Calculated properties

crystal & symmetry & method & result & observed \\
\hline
germanium(II) sulfide (GeS) & F-43m & rVV10 & volume 28.5 Å³/atom & GeS (Pnma): volume 20.48 Å³/atom (diffraction) \\
LiCo$_2$O$_4$ & P2/m & DFT-PBE & lattice constant a 4.864 Å; lattice constant b 2.830 Å; lattice constant c 5.139 Å; density 4.705 g/cm³; mean distance to the nearest neighbour 1.924 Å; β of the conventional cell 109.6 ° & a = 4.865, b = 2.809, c = 5.063 Å (powder, diffraction, on the paper's own axes) \\